DFT results

RbMnAs (space group P4/nmm); r2SCAN+rVV10; cell volume per atom 26.1 A^3/atom [lab value: volume 26.02 Å³/atom (diffraction)]
CuAlSn2 (space group P-1); r2SCAN; crystallographic density Dx 5.50 g/cc; energy above the lowest-energy combination of other phases 98 meV/atom; atomisation energy per atom 3.52 eV per atom; electronic DOS g(EF) 0.19 per eV per atom
TiTaFe4Sn2 (space group P4/mmm); r2SCAN; crystallographic density Dx 9.84 g/cc; energy above the lowest-energy combination of other phases 53 meV/atom; atomisation energy per atom 4.80 eV per atom; electronic DOS g(EF) 0.52 per eV per atom
SrTi3O4 (space group P21); r2SCAN+U; crystallographic density Dx 4.83 g/cc; energy above the lowest-energy combination of other phases 122 meV/atom
Cs2NiFeO4 (space group C2); derived from the RPA on the spins' coupling (on r2SCAN+U's orbitals); energy gain of the best antiparallel spin arrangement over parallel alignment in the random phase approximation 353 meV per magnetic atom
Be2Si2C3 (space group I-4m2); a learned potential, on a structure that the potential relaxed and DFT didn't; MLIP-relaxed volume (no DFT relaxation) 8.71 A^3/atom; MLFF formation energy E_form of the MLFF-optimised structure without DFT re-optimisation -0.169 eV per atom; MLIP energy above competing phases (MLIP-relaxed structure, no DFT relaxation) 188 meV/atom
AlNbMoO7 (space group Cm); r2SCAN+rVV10; total magnetic moment per atom 0.00 μB per atom
Ni3MoO6 (space group R3); r2SCAN+U; formation enthalpy -1.47 eV per atom
rock-salt SrO; diffusion Monte Carlo on cohesion (with LDA's fixed nodes, against r2SCAN); ΔE_coh (DMC − DFT) -0.06 eV per atom
HfFe3Co8Ga4 (space group R-3m); r2SCAN; crystallographic density Dx 9.53 g/cc; energy above the lowest-energy combination of other phases 34 meV/atom; atomisation energy per atom 4.62 eV per atom; electronic DOS g(EF) 0.41 per eV per atom
Au2P2S6 (space group R-3m); HSE06; computed direct band gap 2.08 eV; computed band gap with SOC 1.88 eV
Fe4Be3Si (space group I4/mcm), (111) surface; PBEsol; specific surface energy 2.76 J m⁻²